First-principles data

At the RS-DDH level, Fr₂PdH₆ (francium palladium hydride) (#225) (at 3 GPa) shows a theoretical VBM–CBM gap of 5.39 eV. At the DFT (LDA) level, Zr2SnSSe5 (P3m1) shows a theoretical VBM–CBM gap of 0.24 eV. According to hybrid DFT (HSE06), ScCu3Al2O6 (P-3m1) has a theoretical VBM–CBM gap of 3.41 eV. At the DFT (r2SCAN) level, VSn₃O₈ (vanadium tin oxide) (#71) shows a theoretical VBM–CBM gap of 0.98 eV. According to hybrid DFT (HSE06), Au₂GeSb (#166) has a theoretical VBM–CBM gap of 0.00 eV. At the SCAN level, KYS2 (P-3m1) (on the lattice of KBiS2) shows a theoretical VBM–CBM gap of 2.96 eV. As measured, KYS2 (R-3m) has a band gap of 4.01 eV (doped, band edge in photoluminescence excitation). According to DFT (r2SCAN), intermetallic Cr₃Co₆In₂Ga (#71) has a theoretical VBM–CBM gap of 0.00 eV. According to hybrid DFT (HSE06), delafossite silver gallium oxide (#166) (+3% shear strain between [11-20] and [0001]) has a theoretical VBM–CBM gap of 2.02 eV. Experiment gives unstrained AgGaO2 (3-layer polytype, R-3m) a band gap of 2.5 eV (powder, diffuse reflectance). According to BEEF-vdW, intermetallic NiPt₅Cu₄Ga₂ (#12) has a theoretical VBM–CBM gap of 0.00 eV. At the r2SCAN50+SOC level, CsK₂Rb₂F₅ (cesium potassium rubidium fluoride) (#12) shows a theoretical VBM–CBM gap of 11.21 eV. According to MS0, BaTl₂As₂ (barium thallium arsenide) (#166) has a theoretical VBM–CBM gap of 0.00 eV. According to hybrid DFT (HSE06), TaW6 (R-3m) has a theoretical VBM–CBM gap of 0.00 eV. At the hybrid DFT (HSE06) level, CaNb₂O₆ (calcium metaniobate) (#12) (+1% biaxial strain in the (001) plane) shows a theoretical VBM–CBM gap of 5.32 eV. According to hybrid DFT (HSE06), intermetallic Sc₄Au₃In (#166) has a theoretical VBM–CBM gap of 0.00 eV. At the hybrid DFT (HSE06) level, intermetallic V₂In (#139) (-3% biaxial strain in the (001) plane) shows a theoretical VBM–CBM gap of 0.00 eV. At the hybrid DFT (HSE06) level, Pb₂TaO₄ (lead tantalum oxide) (#139) (at 2 GPa) shows a theoretical VBM–CBM gap of 0.00 eV. According to evGW0@r2SCAN, Na₂CuAsS₄ (#121) (on the lattice of Na2CuSbS4) has a theoretical VBM–CBM gap of 1.89 eV. At the SCAN+rVV10 level, intermetallic TaRhNi (#194) shows a theoretical VBM–CBM gap of 0.00 eV. At the DFT (LDA) level, Ba2SrNa (P4mm) shows a theoretical VBM–CBM gap of 0.00 eV. According to DFT (r2SCAN), Mg₂Zr₂Au₂AgZn (#115) has a theoretical VBM–CBM gap of 0.00 eV. At the hybrid DFT (HSE06) level, SrAl₂TiO₆ (strontium aluminum titanium oxide) (#148) shows a theoretical VBM–CBM gap of 5.09 eV. At the hybrid DFT (HSE06) level, intermetallic TaNb₅ (#65) (on the lattice of TaMo5) shows a theoretical VBM–CBM gap of 0.00 eV. At the PBEsol+U level, Hg4BeSe4Te (Imm2) shows a theoretical VBM–CBM gap of 0.00 eV. At the DSH+SOC level, YAgOTe (#166) shows a theoretical VBM–CBM gap of 0.83 eV. According to LDA+U, CrGa₂Se₄ (chromium gallium selenide) (#164) has a theoretical VBM–CBM gap of 0.00 eV. At the vdW-DF2 level, HgZn₃SeTe₃ (#160) shows a theoretical VBM–CBM gap of 0.00 eV. At the r2SCAN+D3(BJ)-ATM level, double perovskite Ba₂ScTaO₆ shows a theoretical VBM–CBM gap of 3.64 eV. Experiment gives it a band gap of 4.66 eV (powder, diffuse reflectance). At the hybrid DFT (HSE06) level, L12 TaCo₃ (#221) (+2.4% biaxial strain in the (111) plane, other dimensions held) shows a theoretical VBM–CBM gap of 0.00 eV. At the GW (G₀W₀@HSE06) level, B₅N₃PAs (#44) shows a theoretical VBM–CBM gap of 1.61 eV. At the r2SCAN+D3(BJ) level, Cs₂RbAlCl₆ (cesium rubidium aluminum chloride) (#225) shows a theoretical VBM–CBM gap of 5.56 eV. According to SCAN, Rb₃BrI₂ (#164) has a theoretical VBM–CBM gap of 4.28 eV. At the hybrid DFT (HSE06) level, Li₂AlInSe₄ (lithium aluminum indium selenide) (#82) shows a theoretical VBM–CBM gap of 3.20 eV.